Simulation summary

We ran PBEsol on AlB2-type manganese diboride and found that its formation enthalpy is -0.31 eV per atom. In the lab, it shows a formation enthalpy of -94.1 kJ/mol (hexagonal, 298.15 K).

When monoclinic Ga2S3 in Cc is calculated with r2SCAN+D4, the formation enthalpy is -0.82 eV per atom. In the lab, it shows a formation enthalpy of -516.3 kJ/mol (298 K).

When tetragonal EuLi$_2$GeS$_4$ in I$\bar{4}$2m, No. 121 is calculated with LAK, the formation enthalpy is -1.41 eV per atom.

When monoclinic zirconium trisulphide in P2$_1$/m, No. 11 is calculated with r2SCANh, the formation enthalpy is -1.45 eV per atom. When ZrS3 (P21/m) is measured, the formation enthalpy is -619.8 kJ/mol (powder, assessed value from Chemical Thermodynamics of Zirconium).

We ran r2SCAN on hexagonal W$_5$B$_{21}$ in P6$_3$/m, No. 176 and found that its formation enthalpy is -0.23 eV per atom.

We ran r2SCAN on zircon gadolinium orthovanadate and found that its formation enthalpy is -3.25 eV per atom.

When AgNbO3 in Pbcm is calculated with HSE06, the formation enthalpy is -1.94 eV per atom.

We ran BEEF-vdW on tetragonal Ti$_2$Na$_2$As$_2$O in I4/mmm, No. 139 and found that its formation enthalpy is -1.24 eV per atom.

When rhombohedral SnP$_2$S$_6$ in R3, No. 146 is calculated with optB86b-vdW, the formation enthalpy is -0.30 eV per atom.

When C15 Pt$_2$Tm is calculated with BLYP, the formation enthalpy is -1.13 eV per atom.

When tetragonal lanthanum oxytelluride in I4/mmm, No. 139 is calculated with vdW-DF2, the formation enthalpy is -3.25 eV per atom.

When rhombohedral tetraboron carbide is calculated with r2SCAN-L, the formation enthalpy is -0.05 eV per atom. When it is measured, the formation enthalpy is -71.1 kJ/mol (298.15 K).